formula; symmetry; system; expt.; functional; calculated direct band gap [eV]
zinc-blende ZnSe; -; at 2 GPa; ZnSe (zincblende, F-43m) at ambient pressure: band gap 2.7 eV (298 K); B3PW91; 2.687
wurtzite boron monophosphide; #186; +1% biaxial strain in the (0001) plane; BP (F-43m): smallest direct gap 4.25 eV (film, photo- and electroreflectance); DFT-HSE06; 3.601
zinc-blende carborundum; -; +3% biaxial strain in the (110) plane, other dimensions held; unstrained SiC (3C, F-43m): smallest direct gap 6.0 eV (298 K); DFT-PBEsol; 4.088
rutile tin(IV) oxide; -; -; band gap 3.6 eV (bulk); HSE06@PBE; 2.724
Hf1 O4 Sn1; #65; -; -; HSE06@PBE; 4.169
germanium carbide (GeC); #166; -1.2% uniaxial strain along [0001]; -; HSE06@PBE; 2.560
T2-MgAl2C2; #164; -; -; GW (G0W0 from PBE); 3.775
Al1 B1 N2; #8; -0.5% biaxial strain in the (001) plane; -; HSE06@PBE; 4.792
YScInN3; I4mm; -; -; HSEsol; 1.650
zinc-blende InP; F-43m; -1% uniaxial strain along [111]; unstrained InP (cubic, F-43m): band gap 1.34 eV (293 K); GW (G0W0 from PBE); 1.277
stishovite (SiO2); P42/mnm; at 2.5 GPa; SiO2 (P42/mnm) at ambient pressure: optical gap 8.75 eV (single crystal, 290 K, optical absorption threshold); PBE0@PBE; 8.400
C2 Si1 Ti1; #115; -1% biaxial strain in the (110) plane; -; rSCAN; 0.851
YGaN2; P-4m2; +1.5% biaxial strain in the (110) plane; -; HSE06@PBE; 2.886
2H-LiNbS2; P63/mmc; -0.5% uniaxial strain along [0001]; -; DFT-HSE06; 2.212
mercury difluoride (HgF2); #225; -2.4% uniaxial strain along [111], other dimensions held; -; PBE+D3(BJ); 1.253
NaCl-type lithium iodide; -; +1.5% biaxial strain in the (001) plane, other dimensions held; unstrained LiI (rock salt, Fm-3m): band gap 6.1 eV (mostly low-temperature values); PBE+D3; 4.227